First-principles data

PBE run on TbBi2O4I (P4/mmm) finished: density = 8.36 g/cm³, energy above competing phases = -50 meV/atom
r2SCAN run on SrLaFeN2 (P4/nmm) finished: net moment = 0.00 μB/atom
PBE run on ZrNiGa (Pnma), NM calculation finished: calculated band gap = 0.00 eV
HSE06 run on LiMnP (P4/nmm) finished: net moment = 0.00 μB/atom
PBE run on SiB2O5 (Pnn2), NM calculation finished: volume = 15.5 Å³/atom
HSE06 run on laurionite (lead hydroxychloride) finished: calculated least direct gap = 4.50 eV
PBE+U run on Ba2MnReO6 (R-3m) finished: density = 6.88 g/cm³, states at Fermi level = 0.30 per eV per atom
PBEsol run on Ti6Mn7H2 (C2/m) finished: density = 6.51 g/cm³, states at Fermi level = 0.93 per eV per atom
r2SCAN run on VCoNi2 (Cmcm) finished: volume = 10.9 Å³/atom
PBE run on ScGaN2 (P3m1) finished: net moment = 0.00 μB/atom
r2SCAN+U+rVV10 run on Mn2OI2 (I4/mmm) finished: volume = 25.0 Å³/atom
DD-r2SCANH with spin-orbit coupling run on cesium strontium bromide (Cmcm) finished: excess of the least direct gap over the band gap by DD-r2SCANH = 0.00 eV
r2SCAN+rVV10 run on Hg3Te2Se (Cc) finished: energy of formation = -0.18 eV/atom
r2SCAN run on AgMnO4 (Cmcm) finished: volume = 14.3 Å³/atom; vs measured: AgMnO4 (P21/c): volume 13.93 Å³/atom (diffraction)
r2SCAN run on Ba2LuNbO6 (C2/m) finished: net moment = 0.00 μB/atom
r2SCAN+rVV10 run on Ba3SnS4 (Pm-3m) finished: net moment = 0.00 μB/atom
r2SCAN+U run on Sr2GaO3Cl (P4/nmm), NM calculation finished: calculated band gap = 3.09 eV
r2SCAN+rVV10 run on CrB2O3F2 (Cm) finished: volume = 9.6 Å³/atom
r2SCAN run on Ba2Ac4CoIn2 (Immm) finished: energy of formation = -0.20 eV/atom
r2SCAN run on LuCoZnGa4 (P4/mmm) finished: density = 8.48 g/cm³, cohesive energy = 3.53 eV/atom, states at Fermi level = 0.328 per eV per atom
r2SCAN run on LaRh2Ir3 (P6/mmm) finished: net moment = 0.00 μB/atom
r2SCAN run on MgBe2H6 (P1) finished: energy of formation = -0.13 eV/atom
r2SCAN run on Pb3HgBr6 (P21/m) finished: density = 6.47 g/cm³, energy above competing phases = 34 meV/atom, cohesive energy = 2.62 eV/atom
HSE06 run on CsTlAg2Se2 (P-3m1) finished: calculated band gap = 1.00 eV